DFT results

Si2C3 [Imma, #74] by r²SCAN+D3(BJ) => longest center-to-vertex distance in the C coordination polyhedron 1.521 angstrom
rubidium lithium zirconium fluoride (RbLiZrF6) [P312, #149] by DFT-PBEsol => ε(0) 6
titanium cobalt palladium silicide (Ti2CoPd2Si4) [P-3m1, #164] by DFT-PBEsol (remark: without LO-TO splitting) => highest-frequency Γ mode without LO–TO splitting 331 cm⁻¹
Cs2TeO2F4 [I4/mmm, #139] by DFT-PBEsol => lowest zone-center optical phonon frequency (negative if imaginary) 38.76 cm⁻¹
Cu2Ag [I4/mmm] by DFT (LDA) => N(E) within ~0.2 eV of EF 0.285 states/eV per atom, mean Fermi velocity ⟨vF⟩ 10.26 10⁵ m/s
potassium thallium indium chloride (KTlIn2Cl4) [P2/m, #10] by DFT-HSE06 => theoretical band gap Eg 2.5 eV
Nb2MoGe2 [P4/mbm] by PET-OMAD-S (machine-learned potential) => second-order elastic constant C44 112.5 GPa, Poisson's ratio from the Hill-averaged bulk and shear moduli 0.288, polycrystalline longitudinal sound velocity 5.865 km s⁻¹, speed of sound (shear waves, polycrystal) 3.198 km s⁻¹, θD from the mean sound velocity 422.3 K
Ge2Cu3ZnO6 [P4mm, #99] by r²SCAN+rVV10 (remark: doubtful) => net magnetic moment μ 0.1 μB per atom
rock-salt GaTe [Fm-3m], at 6 GPa by DFT-PBEsol => theoretical band gap Eg 0.0 eV [lab value: GaTe (C2/m) at ambient pressure: band gap = 1.65 eV (micro-photoluminescence)]
Li8SnGeO8 [Amm2, #38] by LDA+U => mh* (harmonic average over directions) 1.488 m_e
AsTe2 [C2/m, #12] by r²SCAN+rVV10 (remark: doubtful: it includes the strain energy of another functional's geometry) => formation energy from the elements 0.0 eV atom⁻¹
gallium aluminum phosphide (Ga2Al3P5) [Cm, #8] by DFT-HSE06 => theoretical band gap Eg 2.3 eV
Mg-Zr-Ni compound MgZrNi2 [P4/mmm, #123], P4/mmm order with 67% unlike pairs by vdW-DF2 => N(E) within ~0.4 eV of EF 0.741 states/eV per atom
La2NAs [P4/mmm, #123] by r²SCAN-L => N(E) within ~0.2 eV of EF 0.145 states/eV per atom
Ba2AgB2S6 [C2/m] by DFT-PBEsol => N(E) within ~0.4 eV of EF 0.144 states/eV per atom
hafnium zirconium tin oxide (HfZrSn2O8) [P422, #89] by WC (remark: doubtful) => mh* (harmonic average over directions) 1.669 m_e